## YFe2Ge2 (I4/mmm), no spin
r2SCAN results
volume: 16 Å³ per atom

## BaSrCrRuO6 (F-43m)
r2SCAN results
volume: 12 Å³ per atom

## Ti4Nb3Ga (Im-3m)
PBE results
volume: 17 Å³ per atom

## YZnSn2 (P4/nmm)
r2SCAN results
volume: 23 Å³ per atom

## Pt5Al3 (Pbam)
r2SCAN results
volume: 15 Å³ per atom

## double perovskite La2FeCrO6 (R-3)
PBE results
volume: 12 Å³ per atom

## EuNiP (P63/mmc)
r2SCAN results
volume: 18 Å³ per atom

## Rb3InP2 (Ibam)
r2SCAN results
volume: 35 Å³ per atom

## Lu6Ni2Sn (Immm)
r2SCAN results
volume: 23 Å³ per atom
experiment: volume 22.88 Å³/atom (diffraction)

## Na2GeTeO6 (Fm-3m)
r2SCAN results
volume: 11 Å³ per atom
experiment: Na2GeTeO6 (P-31c): volume 11.96 Å³/atom (diffraction)

## Ca3Ir4Si4 (I-43m)
PBE results
volume: 19 Å³ per atom
experiment: volume 18.55 Å³/atom (diffraction)

## LaY4CoI8 (P4/m)
r2SCAN+U+rVV10 results
volume: 39 Å³ per atom

## Cs2NaLaH6 (Fm-3m)
PBE results
volume: 22 Å³ per atom

## Li2Mn2(SO4)3 (I-4)
r2SCAN+U results
volume: 14 Å³ per atom

## cubic SrTiO3 (Pm-3m)
r2SCAN results
volume: 12 Å³ per atom
experiment: volume 11.91 Å³/atom (diffraction)

## Pu2O2S (P-3m1)
r2SCAN results
volume: 18 Å³ per atom
experiment: volume 18.13 Å³/atom (diffraction)

## CoPtF6 (R-3)
HSE06 results
volume: 13 Å³ per atom
experiment: volume 12.46 Å³/atom (diffraction)

## Fe4CoIr3 (P4/mmm)
PBE results
volume: 13 Å³ per atom

## CuCrTe2 (Fd-3m)
r2SCAN results
volume: 22 Å³ per atom

## CsCoCl4 (C2/c)
r2SCAN+rVV10 results
volume: 26 Å³ per atom

## wolframite-type MnReO4 (P2/c)
r2SCAN+U results
volume: 11 Å³ per atom

## KCuVO4 (I-4)
r2SCAN results
volume: 16 Å³ per atom

## Ba3MgSi2O8 (P-3m1)
r2SCAN results
volume: 14 Å³ per atom

## LaMgIrSi2 (P4/nmm)
PBE results
volume: 20 Å³ per atom